Simulation summary

Q: What does HSE06 on r²SCAN+rVV10 geometries give for W-doped polar orthorhombic (Pca2_1) HfO$_2$ with W on 6.25% of the cation sites and compensating vacancies on 3.12% of the cation sites (unstressed, a single quasi-random Hf$_{29}$W$_2$O$_{64}$ supercell, uniform P reversal in which polar and spacer layers trade places)?
A: The calculated band gap (at the transition state) is 4.1 eV.

Task: estimate the HSE06 result for w-GaN:Lu with Lu at 50% of cation sites (stress-free, Ga$_{24}$Lu$_{24}$N$_{48}$ SQS supercell, one configuration) (remark: this method missed its lab check).
Answer: calculated band gap (counting any defect levels) 3.1 eV

Q: What does HSE06 on r²SCAN+rVV10 geometries give for zinc blende GaN with O on 6.25% of the anion sites and compensating vacancies on 2.08% of the cation sites (stress-free, Ga47N45O3 cell) (remark: this method missed its lab check)?
A: The calculated band gap (counting any defect levels) is 2.5 eV.

Q: What does LDA give for t-Hf$_{0.5}$Zr$_{0.5}$O$_2$ (space group P42/nmc) co-doped with 6.25% Al and 6.25% Gd on cation sites plus 3.12% compensating V_O per O site (stress-free, Hf$_{14}$Zr$_{14}$Al$_2$Gd$_2$O$_{62}$ SQS supercell, one configuration) (remark: not checked against measurements; the tetragonal cell is distorted, and is tetragonal only on average; 4f levels left out)?
A: The calculated band gap (counting any defect levels) is 4.0 eV.

Q: What does r²SCAN+rVV10//rev-vdW-DF2 give for RuAl2 (Fddd) (remark: on a k-mesh that can miss the band edges)?
A: The calculated band gap is 0.2 eV.
When it is measured, the band gap is 0.3 eV (polycrystal, 95% dense, Arrhenius fit of resistivity above 500 K).

Task: estimate the r2SCAN result for t-Hf$_{0.5}$Zr$_{0.5}$O$_2$ (space group P42/nmc) co-doped with 6.25% La and 3.12% Ge on cation sites plus 1.56% compensating V_O per O site (stress-free, Zr$_{15}$Hf$_{14}$La$_2$GeO$_{63}$ SQS supercell, one configuration) (remark: not checked against measurements).
Answer: calculated band gap (counting any defect levels) 4.7 eV

Q: What does HSE06 on r²SCAN+rVV10 geometries give for h-BN-like Al$_{0.75}$Sc$_{0.25}$N with 8.33% La substitution on the cation sublattice, layers constrained to be planar (film constrained in plane to the (0001) net of the wurtzite phase, equibiaxial strain -2%, alloy modeled by one Al$_{32}$Sc$_{12}$La$_4$N$_{48}$ SQS) (remark: this method missed its lab check)?
A: The calculated band gap (counting any defect levels) is 2.7 eV.

Task: estimate the HSE06 on r²SCAN+rVV10 geometries result for TiO$_2$ (anatase, 8 f.u. cell, 6 Hf in place of Ti) (C2/m, one SQS, σ$_{ij}$ = 0) (remark: not checked against measurements).
Answer: calculated band gap 4.5 eV

Task: estimate the LDA result for zinc and silicon co-doped GaN, rocksalt phase, at 8.33% and 8.33% of the cation sites, respectively (stress-free, Ga$_{40}$Zn$_4$Si$_4$N$_{48}$ SQS supercell, one configuration) (remark: the same calculation in HSE06 missed its lab check).
Answer: calculated band gap (counting any defect levels) 0.6 eV

Q: What does LDA give for rock salt ZnO with Na on 25% of the cation sites and Ga on 25% of the cation sites (stress-free, one quasi-random Zn24Na12Ga12O48 cell) (remark: the same calculation in HSE06 missed its lab check)?
A: The calculated band gap (counting any defect levels) is 1.6 eV.

Q: What does HSE06 on r²SCAN+rVV10 geometries give for a 4-layer stack of MoSi2N4 in AbBcBbA BcCaCcB AbBcBbA BcCaCcB stacking (bottom-up stacking notation, uppercase anions) (remark: not checked against measurements)?
A: The calculated band gap is 2.2 eV.

Task: estimate the HSE06 result for the tetragonal P42/nmc phase of Hf$_{0.5}$Zr$_{0.5}$O$_2$ with Al on 6.25% of the cation sublattice, 1.56% of O sites vacant for charge compensation and a further 1.56% vacant without compensation (stress-free, Hf$_{15}$Zr$_{15}$Al$_2$O$_{62}$ SQS supercell, one configuration) (remark: not checked against measurements; the tetragonal cell is distorted, and is tetragonal only on average).
Answer: calculated band gap (counting any defect levels) 2.3 eV

Q: What does r2SCAN give for monoclinic (P21/c) ZrO2 with Al on 12.5% of the cation sites, Ge on 6.25% of the cation sites and compensating vacancies on 3.12% of the O sites (stress-free, one quasi-random Zr26Al4Ge2O62 cell) (remark: not checked against measurements)?
A: The calculated band gap (counting any defect levels) is 4.0 eV.

Q: What does HSE06 on r²SCAN+rVV10 geometries give for nickel-doped Hf$_{0.5}$Zr$_{0.5}$O$_2$ in the polar Pca2_1 phase, Ni on 6.25% of cation sites with compensating V_O on 3.12% of O sites (zero external stress, single Hf$_{15}$Zr$_{15}$Ni$_2$O$_{62}$ SQS cell, lowest-lying free (unconstrained) switching path found, 32-f.u. cell) (remark: an electronic state is unsure)?
A: The calculated band gap (at the transition state) is 4.3 eV.

Q: What does HSE06 on r²SCAN+rVV10 geometries give for t-phase ZrO$_2$ (space group P42/nmc) with 12.5 cation% Ti (in-plane lattice fixed to the polar phase's (111) plane at -2% biaxial strain, most stable orientation of this phase, one Zr$_{28}$Ti$_4$O$_{64}$ special quasirandom structure) (remark: not checked against measurements; the tetragonal cell is distorted, and is tetragonal only on average)?
A: The calculated band gap (counting any defect levels) is 4.8 eV.

Q: What does HSE06 give for lanthanum-doped ZrO$_2$, monoclinic P21/c polymorph, 18.8% cation-site substitution, 4.69% of O sites vacant as compensation (stress-free, Zr$_{26}$La$_6$O$_{61}$ SQS supercell, one configuration) (remark: not checked against measurements)?
A: The calculated band gap (counting any defect levels) is 5.3 eV.

Q: What does HSE06 give for wurtzite Al0.83Sc0.17N with Y on 12.5% of the cation sites (stress-free, one quasi-random Al34Sc8Y6N48 cell) (remark: this method missed its lab check)?
A: The calculated band gap (counting any defect levels) is 4.5 eV.

Q: What does HSE06 on r²SCAN+rVV10 geometries give for a cell of 16 TiO$_2$ units in the α-PbO$_2$ structure with 1 Ti exchanged for La and 1 O for F (lowest in energy of the arrangements tried, cell shape and volume relaxed, space group P1) (remark: not checked against measurements; the α-PbO2-type cell is partly reconstructed; the α-PbO2-type cell's phonons weren't tested)?
A: The calculated band gap is 4.2 eV.

Task: estimate the r²SCAN+rVV10 result for a two-layer vdW heterostructure stacked AbA BaB with MoSe$_2$ beneath H-WSTe (Te-W-S from the bottom) (registry given bottom first, anions in caps, strained to a shared lattice constant a) (remark: not checked against measurements).
Answer: calculated band gap 0.5 eV

Q: What does HSE06 on r²SCAN+rVV10 geometries give for gadolinium-doped Hf$_{0.5}$Zr$_{0.5}$O$_2$ in the polar Pca2_1 phase, Gd on 6.25% of cation sites with compensating V_O on 1.56% of O sites (film orientation (001), biaxial strain +1%, one Hf$_{15}$Zr$_{15}$Gd$_2$O$_{63}$ SQS, switching path: uniform, polar ↔ spacer layer swap) (remark: 4f levels left out)?
A: The calculated band gap (at the transition state) is 4.9 eV.

Task: estimate the LDA result for P21/c ZrO$_2$ co-doped with 6.25% Gd and 6.25% Ga on the cation sublattice, charge-compensated by vacancies on 3.12% of O sites (stress-free, Zr$_{28}$Gd$_2$Ga$_2$O$_{62}$ SQS supercell, one configuration) (remark: not checked against measurements; 4f levels left out).
Answer: calculated band gap (counting any defect levels) 3.7 eV

Q: What does HSE06 on r²SCAN+rVV10 geometries give for Mg/Hf co-substituted wurtzite AlN with cation-site fractions of 12.5% Mg and 12.5% Hf (stress-free, Al$_{36}$Mg$_6$Hf$_6$N$_{48}$ SQS supercell, one configuration) (remark: this method missed its lab check)?
A: The calculated band gap (counting any defect levels) is 3.3 eV.

Q: What does HSE06 on r²SCAN+rVV10 geometries give for Si-alloyed polar Pca2₁ HfO$_2$ with Si on 6.25% of cation sites (in-plane lattice fixed to the polar phase's (001) plane at -2% biaxial strain, most stable orientation of this phase, one Hf$_{30}$Si$_2$O$_{64}$ special quasirandom structure) (remark: not checked against measurements)?
A: The calculated band gap (counting any defect levels) is 6.0 eV.

Task: estimate the r²SCAN+rVV10 result for perovskite (SrTiO$_3$)_4 containing 1 Sr-site La and 1 Ti-site Al (lowest-energy configuration found, (001) film under +3% biaxial strain, space group P1) (remark: not checked against measurements; for one orientation of the dopants).
Answer: calculated band gap 2.6 eV